According to GFN1-xTB (tight binding), ordered In₀.₇₅Ga₀.₂₅N [#156] has an average volume per atom of 16.1 Å³/atom.

According to GGA-PBEsol, IrNiAs [#129] has a ρ of 13.72 g/cm3, an average nearest-neighbour interatomic distance of 2.357 Å, a lattice parameter along the a axis of 3.603 Å, a unit-cell parameter c of 6.075 Å and a mean distance d_avg of the 13 nearest atoms from the Ir site of 2.806 Å.

According to r²SCAN, La₃Tl [#221] has an average volume per atom of 32.6 Å³/atom. In the lab, La3Tl (Pm-3m) shows a volume of 32.39 Å³/atom (diffraction).

At the HSE level, PbCdSTe [#160] shows a theoretical energy gap of 0.82 eV.

According to GGA-PBEsol, CO₂-V has a theoretical lowest direct band-gap energy E_dir of 8.039 eV.

According to PBE+D2, In₃GaSe₃S [#156] has a hole effective mass m_h* harmonically averaged over directions of 0.163 m_e.

At the GGA-PBEsol level, ordered In₀.₅Al₀.₅N [#8] (-0.8% biaxial strain in the (001) plane) shows a hole effective mass m_h* harmonically averaged over directions of 0.469 m_e, an energy relative to the unstrained structure of 1.412 meV/atom and a mean in-plane stress (negative in compression) of -2.230 GPa.

At the PBE+D3(BJ) level, Sb2Se2Te [R-3m] (+2% biaxial strain in the (0001) plane) shows an energy relative to the unstrained structure of 5.334 meV/atom and a mean in-plane stress (negative in compression) of 1.525 GPa.

At the GGA-PBE level, NaTiSi₂O₆ [#15] (-1.5% uniaxial strain along [100]) shows an average volume per atom of 11.1 Å³/atom. In experiments on unstrained NaTiSi2O6 (C2/c), the volume is 10.95 Å³/atom (298 K, diffraction).

According to GGA-PBE, Hf2Ge [I4/mcm] (+2% biaxial strain in the (001) plane) has an average volume per atom of 20.0 Å³/atom.

At the r²SCAN level, TaAs [F-43m] shows an electronic DOS in a window of about ±0.2 eV centered on the Fermi energy of 1.142 states/eV per atom and an E − E(I41md) of 1039 meV/atom.

According to r²SCAN, Al₂Cu [#164] (+2% biaxial strain in the (0001) plane, other dimensions held) has an electronic DOS in a window of about ±0.2 eV centered on the Fermi energy of 0.221 states/eV per atom, an average Fermi velocity of 10.63 10⁵ m/s and a mean in-plane stress (negative in compression) of 4.488 GPa.

According to WC, Ba₂InTaO₆ [#225] has a theoretical lowest direct band-gap energy E_dir of 4.263 eV.

At the HSE06@PBE level, YTaO4 [P-4m2] shows a theoretical lowest direct band-gap energy E_dir of 4.769 eV. Experimentally, YTaO4 (C2/c) has a band gap of 5.0 eV (transmittance).

According to r²SCAN, NiS [#194] (on the lattice of NiSe) has an average Fermi velocity of 2.254 10⁵ m/s, a near-E_F spin polarization of -4.47 % and a maximum local spin moment of 1.318 μ_B. Experiment gives unstrained NiS (P63/mmc) an ordered moment of 1.45 μB (powder, for Ni, 4.2 K, neutron diffraction).

According to r²SCAN, ordered Si₀.₅Ge₀.₅ [#187] (-1.5% biaxial strain in the (10-10) plane) has a unit-cell parameter c of 6.355 Å, a ρ of 4.019 g/cm3, an average nearest-neighbour interatomic distance of 2.357 Å, a min. Si–1NN distance of 2.339 Å, a maximum first-shell Si–neighbour separation r_max of 2.389 Å and a strain perpendicular to the (101̄0) plane of 0.625 %.

According to GGA-PBE, rock salt RbCl has an average volume per atom of 37.4 Å³/atom. In the lab, it shows a volume of 35.63 Å³/atom (diffraction).

According to LDA, Al2Mo [Fm-3m] (remark: doubtful) has a total magnetic moment per atom of 0.08 μB/atom.

At the GGA-PBEsol level, 2H-BaMnO₃ [#194] (+2% biaxial strain in the (10-10) plane) (remark: not the ground state) shows a unit-cell parameter c of 4.949 Å, a ρ of 5.736 g/cm3, an average nearest-neighbour interatomic distance of 2.092 Å, a min. Mn–1NN distance of 1.909 Å, a maximum first-shell Mn–neighbour separation r_max of 1.912 Å and a strain perpendicular to the (101̄0) plane of -1.060 %. Experiment gives unstrained BaMnO3 (BaNiO3 type, P63/mmc) a = 5.7, c = 4.8 Å (low-temperature form). Experiment gives unstrained BaMnO3 (β, hexagonal, P63/mmc) a density of 6.07 g/cm³ (pycnometry).

At the LDA level, Ir₅NiGe₃Si₃ [#44] (on the lattice of Co5NiGe3Si3) shows an electronic DOS in a window of about ±0.4 eV centered on the Fermi energy of 0.523 states/eV per atom.

According to EAM (force field), Fe₅Co₂ [#12] (remark: without LO-TO splitting) has a highest phonon wavenumber at q = 0 (without LO–TO splitting) of 310 1/cm.

At the LAK level, CdI2-type FeBr2 [P-3m1] shows a total magnetic moment per atom of 1.33 μB/atom. As measured, it has a saturation moment per atom of 1.416 μB (in a saturating field, 4.2 K, magnetization above the metamagnetic transition at 3.15 T).

According to LDA, ordered Si₀.₅Sn₀.₅ [#186] has a bulk modulus B_0 of 66 GPa.

According to rev-vdW-DF2, ordered In₀.₅Ga₀.₅Se [#156] (-1.5% uniaxial strain along [11-20]) has a hole effective mass m_h* harmonically averaged over directions of 0.130 m_e, an energy relative to the unstrained structure of 1.326 meV/atom and a uniaxial stress σ (positive in tension) of -1.007 GPa.